rhombohedral Al4C3 [R-3m] by r2SCAN-L => volume 11.4 Å³ per atom; vs experiment: volume 11.42 Å³/atom (diffraction)
triclinic ZnC$_4$H$_4$Se$_3$S [P1, triclinic] by PBEsol => static dielectric constant 5.3